Calculations on MgSnCoF<sub>6</sub> [P312] with GGA-PBEsol yield a net magnetization of 0.3 Bohr magnetons per atom. With PET-OMAD-S (machine-learned potential), we obtain for Pd<sub>5</sub>Se<sub>4</sub> [P2<sub>1</sub>/c] a G<sub>Hill</sub> of 22.40 GPa, a Young's modulus (Voigt–Reuss–Hill average) of 63.21 GPa, a ν<sub>VRH</sub> of 0.411, a polycrystalline longitudinal elastic wave velocity v<sub>l</sub> of 4.152 km/s, a shear sound speed (polycrystalline) of 1.615 km/s and a Debye temperature Θ<sub>D</sub> from the average sound velocity of 207.2 K. Calculations on a slab cut parallel to the (100) plane of chromium diphosphide (about 7 Å thick, with Mo for the outermost Cr) with MS0 yield a vacuum work function of 4.5 eV. With HSE, we obtain for ordered YAgSe<sub>0.5</sub>S<sub>0.5</sub>Te [Cm] a formation energy referenced to the R-3m phases of YAgSeTe and YAgSTe of 9.367 meV atom⁻¹. With HSE, we obtain for Rb2Ga2Se3S [P1] a m<sub>h</sub>* (harmonic average over directions) of 2.328 m0. Calculations on Sr<sub>4</sub>Zn<sub>3</sub>F<sub>14</sub> [P-62m] with GGA-PBEsol yield a V/N of 13 Å³ per atom. In experiments on Sr4Zn3F14 (Cm), the volume is 13.49 Å³/atom (294 K, diffraction). Calculations on Ti2GeO6 [P42/mnm] with r²SCAN yield a m<sub>h</sub>* (harmonic average over directions) of 1.806 m0. With GGA-PBEsol, we obtain for Sr3PdCu [P21/m] a frequency of the lowest Γ-point optical mode (negative values denote imaginary frequencies) of 28.37 cm-1. Calculations on CaAuZn<sub>2</sub>Ga [Fmm2] with HSE yield a mean density of states in a window of roughly ±0.4 eV centred on E<sub>F</sub> of 0.393 states/eV per atom, a G<sub>Hill</sub> of 16.82 GPa, a Young's modulus (Voigt–Reuss–Hill average) of 46.42 GPa, a ν<sub>VRH</sub> of 0.380, a polycrystalline longitudinal elastic wave velocity v<sub>l</sub> of 3.470 km/s and a shear sound speed (polycrystalline) of 1.525 km/s. Calculations on Sc<sub>4</sub>RuZn [P4/mmm] with HSE yield a calculated bandgap of 0.0 eV. Calculations on S substituting for O (next to 1 Ti) in K2Ti2O5 [C2/m] (1 in 20) with HSE yield a calculated largest spacing between adjacent energy levels near the Fermi level of 4.394 eV and a calculated E<sub>LUMO</sub> − E<sub>HOMO</sub> of 4.394 eV. Calculations on indium-site aluminum in ZrNi<sub>4</sub>In [F-43m] (1 in 4) with HSE yield a mean density of states in a window of roughly ±0.4 eV centred on E<sub>F</sub> of 0.578 states/eV per atom. Calculations on BaIr<sub>2</sub>BAs [I4mm] with AM05 yield a mean density of states in a window of roughly ±0.4 eV centred on E<sub>F</sub> of 0.338 states/eV per atom. With AM05, we obtain for a (100)-oriented surface of PdAu<sub>4</sub>Ag<sub>4</sub> [I4/mmm] (8.6 Å film) (remark: doubtful: it includes the strain energy of another functional's geometry) a surface energy of 1.5 J/m2. With LDA, we obtain for Ga<sub>2</sub>Al<sub>5</sub>N<sub>7</sub> [Imm2] (remark: doubtful: it includes the strain energy of another functional's geometry) a formation energy of -1.5 eV per atom. With GGA-PBEsol, we obtain for SnSi8C [R3m] (remark: without LO-TO splitting) a highest phonon wavenumber at q = 0 (without LO–TO splitting) of 719 cm-1. Calculations on ordered Au<sub>4</sub>Si<sub>0.5</sub>Ge<sub>0.5</sub>O<sub>4</sub> [P-4] with HSE (remark: doubtful: it includes the strain energy of another functional's geometry) yield a formation energy referenced to the P42/n phases of Au<sub>4</sub>SiO<sub>4</sub> and Au<sub>4</sub>GeO<sub>4</sub> of -0.499 meV atom⁻¹. Calculations on a (100)-oriented surface of CaZnP [C2/m] (9.6 Å film) with WC (remark: doubtful: it includes the strain energy of another functional's geometry) yield a surface energy of 1.0 J/m2. Calculations on a (100)-oriented surface of K<sub>2</sub>SnBr<sub>4</sub> [C2/m] (12.4 Å film) with r²SCAN yield an electron affinity of 3.3 eV. Calculations on a neutral platinum-on-rhodium antisite in YScRhPt [P4mm] (32-atom cell) with HISS yield a mean density of states in a window of roughly ±0.4 eV centred on E<sub>F</sub> of 0.425 states/eV per atom. With PET-MAD-S 1.6 (machine-learned potential), we obtain for Ba2SnTe3 [C2/c] a V/N of 40 Å³ per atom. With PET-OMAD-S (machine-learned potential), we obtain for RbNaSe [P4/nmm] (remark: without LO-TO splitting) a highest phonon wavenumber at q = 0 (without LO–TO splitting) of 195 cm-1. Calculations on silicon-site zinc in thortveitite-type scandium pyrosilicate (1 in 8) with LDA yield a net spin magnetic moment per cell of 2 μB and a largest atomic spin magnetic moment of 0.619 μB. With SOGGA, we obtain for a slab cut parallel to the (11-20) plane of Ti<sub>2</sub>SnN (about 8 Å thick (on the ordered crystal's own axes)) a mean density of states in a window of roughly ±0.2 eV centred on E<sub>F</sub> of 0.646 states/eV per atom. Calculations on a neutral Te-on-Cu antisite (site 1 of 3) in Cu6TaVTe8 [P-4m2] (32-atom cell) with HSE (remark: doubtful: the moment doesn't fit the electron count, so bands are partly filled on this k-mesh) yield a calculated largest spacing between adjacent energy levels near the Fermi level of 0.453 eV, a calculated E<sub>LUMO</sub> − E<sub>HOMO</sub> of 0.000 eV, a net spin magnetic moment per cell of 1.501 μB and a largest atomic spin magnetic moment of 1.534 μB. With r2SCAN+SOC, we obtain for BaAu<sub>2</sub>GaSi [P4/nmm] a mean density of states in a window of roughly ±0.2 eV centred on E<sub>F</sub> of 0.422 states/eV per atom. Calculations on a (11-20)-oriented surface of Y<sub>2</sub>PdSe [R-3m] (5.9 Å film) with GGA-PBEsol yield a vacuum work function of 3.2 eV. With GGA-PBEsol, we obtain for vanadium-site arsenic in L12 VCo<sub>3</sub> (1 in 8) a mean density of states in a window of roughly ±0.4 eV centred on E<sub>F</sub> of 1.031 states/eV per atom. With r²SCAN, we obtain for a neutral iridium vacancy defect (site 2 of 3) in TaIr<sub>5</sub> [Cmmm] (36-atom cell) a mean density of states in a window of roughly ±0.4 eV centred on E<sub>F</sub> of 0.677 states/eV per atom. With vdW-DF-cx, we obtain for ordered Rb<sub>0.5</sub>K<sub>0.5</sub>HI<sub>2</sub> [I422] a formation energy of -1.2 eV per atom. With r2SCAN+rVV10, we obtain for a (11-20)-oriented surface of VMo<sub>2</sub>CrN<sub>4</sub> [P-6m2] (6.9 Å film) a vacuum work function of 4.2 eV. Calculations on a (11-20)-oriented surface of AuSnAs [P3m1] (9.8 Å film) with r2SCAN+SOC yield a vacuum work function of 4.8 eV.